With DFT (r2SCAN), we obtain for Fr2Rb3KH6 (Cm) a volume per atom of 28.6 Å³/atom. With rVV10, we obtain for ordered Hf0.25Zr0.75Se0.25Te1.75 (Pm, monoclinic) a volume per atom of 30.8 Å³/atom. Calculations on monoclinic AsSi (C2/m, monoclinic) (pressurized to 3 GPa) with PET-OMat-S+D3(BJ) (machine-learned potential) yield a min. optical phonon freq. at Γ (imag. as negative) of 59.73 1/cm. Calculations on Co2GaGe (Fm-3m) (+4.5% biaxial strain in the (001) plane) with MACE-MPA-0 (machine-learned potential) yield an elastic strain energy of 25.80 meV/atom and a ⟨σ∥⟩ (tension positive) of 7.885 GPa. Calculations on ordered Sb2Se0.5S0.5 (P-1, triclinic) with r2SCAN+rVV10 (remark: without LO-TO splitting) yield an ω_max(Γ) of 310 1/cm. With hybrid DFT (HSE06), we obtain for As2MgP2 (P21/c, monoclinic) a theoretical density of 3.632 g cm⁻³, a mean nearest-neighbour distance of 2.356 Å, a lattice parameter a of 5.297 Å, a cell length b of 5.281 Å, a c of 7.797 Å and a conventional unit-cell parameter β of 98.22 degrees. Calculations on GeNV2 (P63/mmc, hexagonal) with DFT (r2SCAN) yield a theoretical density of 6.763 g cm⁻³, a mean nearest-neighbour distance of 2.160 Å, a lattice parameter a of 2.986 Å, a c of 11.99 Å and an avg. NN distance at the V site (3 neighbors) of 2.007 Å. In the lab, it shows a = 2.987, c = 12.257 Å (powder XRD). With DFT (LDA), we obtain for Au4Cd2La5Y (I4mm, tetragonal) (remark: doubtful: it includes the strain energy of another functional's geometry) an E_form of -0.58 eV/atom. With rSCAN, we obtain for ordered Cs0.25Rb0.25Li0.5Br0.5Cl0.5 (Amm2, orthorhombic) (remark: doubtful) a directional harmonic mean hole mass ⟨1/mh*⟩⁻¹ of 2.475 m0. With DFT (PBEsol), we obtain for Cl6CsSnY (P312, trigonal) a direction-averaged optical dielectric constant of 2.933, a polarization-averaged long-wavelength refractive index of 1.713 and a refractive index difference ne − no of -0.172. Calculations on ordered BaMg0.5Zn0.5Ge (P-4m2, tetragonal) with HSE12+SOC yield a volume per atom of 27.6 Å³/atom. With vdW-DF-cx, we obtain for CuAlC4N4 (P-43m) a calculated energy band gap of 3.19 eV. Calculations on Te2V (P-6m2, hexagonal) ((0001) biaxial strain, ε = +2%) with DFT (r2SCAN) yield a maximum atom-resolved spin moment of 1.254 Bohr magnetons. Calculations on BaSr2CaS4 (P2/m) with AM05 yield an E_form of -2.04 eV/atom. With DFT (r2SCAN), we obtain for Si3GeO8 (P2) a static εr of 11.4. With hybrid DFT (HSE06), we obtain for AlNSc3 (Cmmm, orthorhombic) a near-Fermi-level density of states (DOS, window half-width ≈ 0.2 eV) of 0.432 states/eV per atom.